| crystal | space group | case | experimental value | functional | remark | result |
|---|---|---|---|---|---|---|
| h-TiAl2 | - | uniaxial strain ε = -2.4% along [100] | - | MEAM (force field) | - | E(ε) − E(0) 3.473 meV/atom; σ_uniaxial (tensile > 0) -2.768 GPa |
| rock-salt lead(II) telluride | Fm-3m | ε = +2.4% along [001], all other strain components zero | - | CHGNet 0.3.0 (machine-learned potential) | - | E(ε) − E(0) 2.618 meV/atom; σ_uniaxial (tensile > 0) 0.906 GPa |
| Ga2Al3P3As2 | Cm | -1.5% biaxial strain in the (100) plane | - | PBE0@PBE | - | computed E_gap 2.59 eV |
| silver(I) tetrafluoroborate (AgBF4) | Cmcm | - | AgBF4 (Pnma): volume 12.09 Å³/atom (diffraction) | PET-MAD-S 1.6 (machine-learned potential) | - | V/N 13.3 Å³ per atom |
| Sn2HfRuO6 | Fm-3m | keeping the Pb2HfRuO6 lattice | - | DFT-PBE | - | density of states within about 0.2 eV of the Fermi energy 0.626 states/eV per atom |
| In3GaTe4 | P3m1 | - | - | GW (G0W0@PBE) | - | computed E_gap 0.76 eV |
| ScTlS2 | P63/mmc | ε_biax = -2% in the (10-10) plane | - | DFT-PBEsol | doubtful | ⟨ε∞⟩ 9.606; long-wavelength index of refraction (isotropic average) 3.099 |
| VFe | Pm-3m | - | saturation moment per atom 0.49 μB (CuZn type, 0 K, ordered state) | AM05 | - | net magnetization 0.36 μB per atom |
| BaSb2 | P21/m | +3% biaxial strain in (001), no Poisson relaxation | - | SCAN | - | density of states within about 0.2 eV of the Fermi energy 0.159 states/eV per atom |
| ordered Ta0.25Nb0.75S2 | P2/m | - | - | DFT-PBEsol | - | enthalpy of formation -0.98 eV atom⁻¹ |
| InAlS3 | Cm | -3% uniaxial strain along [010], other dimensions held | - | TASK | - | orientationally averaged effective hole mass (harmonic average) 0.617 m_e |
| MgZnO2 | C2/m | +3% uniaxial strain along [010] | - | rigid-ion Morse (force field) | - | V/N 9.4 Å³ per atom |
| ordered In0.5Al0.5Sb | P-4m2 | keeping the GaAlSb2 lattice | - | PET-OMat-S (machine-learned potential) | - | bulk modulus 66 GPa |
| PbSnO2 | P4mm | uniaxial strain ε = +2% along [001] | - | PBE+D3(BJ) | - | lowest optical-branch frequency at the BZ center (negative for an imaginary mode) 96.38 cm⁻¹ |
| delta-MgB2H8 | - | - | - | DFT (LDA) | - | orientationally averaged effective hole mass (harmonic average) 1.857 m_e |
| PtPd2NiSi4 | Pm | -1.5% biaxial strain in the (001) plane | - | PET-OMat-S (machine-learned potential) | - | E(ε) − E(0) 4.549 meV/atom; average in-plane normal stress (+ tensile, − compressive) -3.382 GPa |
| LiCu2 | P-3m1 | - | - | DFT-PBE | - | enthalpy of formation -0.02 eV atom⁻¹ |
| zinc tin nitride (ZnSnN2) | R-3m | - | - | PET-OMat-S (machine-learned potential) | without LO-TO splitting | highest Γ-point phonon frequency 523 cm⁻¹ |
| VMoSeTe3 | P-3m1 | - | - | rev-vdW-DF2 | - | enthalpy of formation -0.36 eV atom⁻¹ |
| Ag2CuSn | P21/m | ε_biax = +4.5% in the (100) plane | - | revPBE+SOC | - | computed E_gap 0.00 eV |
| NbCo6Ge4Si2 | P-6m2 | - | - | PET-OMat-S (machine-learned potential) | - | elastic stiffness constant C44 95.65 GPa; Poisson's ratio (Hill) 0.255; polycrystalline longitudinal elastic wave velocity vl 6.339 km/s; polycrystalline shear wave velocity 3.635 km/s; θD from the mean sound velocity 516.0 K |
| In2GeSiO7 | Cm | - | - | revPBE | doubtful | orientationally averaged effective hole mass (harmonic average) 2.342 m_e |
| marcasite-type osmium diantimonide | - | ε = +2% along [100], all other strain components zero | - | GLLB-SC | - | electron effective mass m* 0.62 m_e |
| GeSi5C5Sn | R3 | ε_biax = +2% in the (0001) plane | - | MS2 | - | computed E_gap 1.80 eV |